compound & space group & system & experiment & functional & remark & result \\
\hline
B$_{3}$P$_{2}$As & Imm2, no. 44 & - & - & rev-vdW-DF2 & - & calculated band gap 1.23 eV \\
HfSnN$_{2}$Cl$_{2}$ & - & 2D form & - & PBEsol & doubtful & ionization energy 6.97 eV \\
Ti$_{2}$SiGe & Pmmm, no. 47 & -1.5% biaxial strain in the (001) plane & - & LDA & - & density of states within about 0.2 eV of the Fermi level 0.591 states/eV per atom; energy relative to the unstrained cell 4.614 meV/atom; mean in-plane stress, positive in tension -3.683 GPa \\
RuNiSi4 & R-3m & at 12 GPa & - & r2SCAN & - & volume 13.1 Å³/atom \\
TiMo2ReS8 & Pmm2, No. 25 & - & - & LDA & - & density of states within about 0.4 eV of the Fermi level 0.454 states/eV per atom \\
Ga$_{4}$Se$_{3}$S & P3m1, no. 156 & - & - & PBE+D3(BJ) & - & lattice constant a 3.726 Å; lattice constant c 31.52 Å; density 4.800 g/cm³; mean distance to the nearest neighbour 2.436 Å \\
indium gallium phosphide (In$_{2}$GaP$_{3}$) & I$\bar{4}$m2, no. 119 & - & - & PBEsol & - & bulk modulus 72 GPa \\
Ti-Zn compound Ti$_{3}$Zn & Pm$\bar{3}$m, no. 221 & on the lattice of Ti3Ag & - & LDA & - & calculated band gap 0.00 eV \\
Na3Mn6O13 & C2/m & - & - & r2SCAN & - & net moment 0.86 μB/atom \\
wurtzite AlN & P6$_{3}$mc, no. 186 & +0.8% biaxial strain in the (11-20) plane & unstrained AlN (wurtzite, P63mc): band gap 6.28 eV (300 K) & PBE0@PBE & - & calculated band gap 6.10 eV \\
Al$_{6}$N$_{5}$P & P$\bar{6}$m2, no. 187 & - & - & HSE06@PBE & - & calculated band gap 2.24 eV \\
GeSiO$_{4}$ & Pmn2$_{1}$, no. 31 & - & - & MACE-MPA-0 (machine-learned potential) & - & volume 8.9 Å³/atom \\
Fe-Co-Ni compound Fe$_{4}$Co$_{3}$Ni & Pmm2, no. 25 & - & - & PBE & - & net moment 1.93 μB/atom \\
rhombohedral AgBiSe$_{2}$ & R$\bar{3}$m, no. 166 & -0.8% biaxial strain in the (10-10) plane & unstrained AgBiSe2 (P-3m1): density 7.95 g/cm³ (300 K, X-ray density); unstrained AgBiSe2 (R-3m): a = 4.165, c = 19.793 Å (diffraction) & PBE & - & lattice constant a 4.213 Å; lattice constant c 19.68 Å; density 7.883 g/cm³; mean distance to the nearest neighbour 2.893 Å; shortest distance from Se to its first shell of neighbours 2.865 Å; longest distance from Se to its first shell of neighbours 2.983 Å \\
Na$_{4}$Mn$_{4}$PAs$_{3}$ & P4mm, no. 99 & +1.6% biaxial strain in the (100) plane, other dimensions held & - & LDA & - & net moment 0.00 μB/atom \\
BeCd2Te3 & P3m1 & - & - & PBEsol & - & density 5.676 g/cm³; mean distance to the nearest neighbour 2.622 Å; lattice constant a 4.372 Å; lattice constant c 10.90 Å; mean distance from the Be site to its 4 nearest neighbours 2.561 Å \\
TiSnSSe3 & - & sheet, +3% uniaxial strain along a shortest lattice vector & - & LDA & - & work function 5.93 eV \\
CuCoPtNi & Pmmm & +0.75% biaxial strain in the (100) plane & - & LDA & - & density of states at the Fermi level 1.447 states/eV per atom; mean Fermi velocity 2.458 10⁵ m/s; spin polarisation near the Fermi level -62.58 %; largest spin moment on one atom 1.651 μB; energy relative to the unstrained cell 1.014 meV/atom; mean in-plane stress, positive in tension 1.812 GPa \\
Hf & Fm$\bar{3}$m, no. 225 & - & Hf (phase not stated): bulk modulus 109 GPa (298 K, isothermal) & CHGNet 0.3.0 (machine-learned potential) & - & bulk modulus 112 GPa \\
GeSi$_{2}$O$_{6}$ & C2, no. 5 & - & - & HSE06@PBE & - & calculated band gap 6.49 eV \\
AsNbS4 & I-4 & on the lattice of SbNbS4 & - & B3LYP & - & calculated band gap 1.06 eV \\
Ti3Pt2NiGe3 & I-4m2 & +2.4% biaxial strain in the (001) plane & - & r2SCAN & - & lattice constant a 4.216 Å; lattice constant c 17.27 Å; density 8.768 g/cm³; mean distance to the nearest neighbour 2.534 Å; shortest distance from Ni to its first shell of neighbours 2.498 Å; longest distance from Ni to its first shell of neighbours 2.508 Å \\
GeWSe$_{4}$ & P2/m, no. 10 & - & - & vdW-DF & - & energy of formation -0.22 eV/atom \\
Hf$_{2}$Zr$_{3}$CN$_{4}$ & R$\bar{3}$m, no. 166 & +0.5% biaxial strain in the (0001) plane & - & PBEsol & - & volume 11.9 Å³/atom \\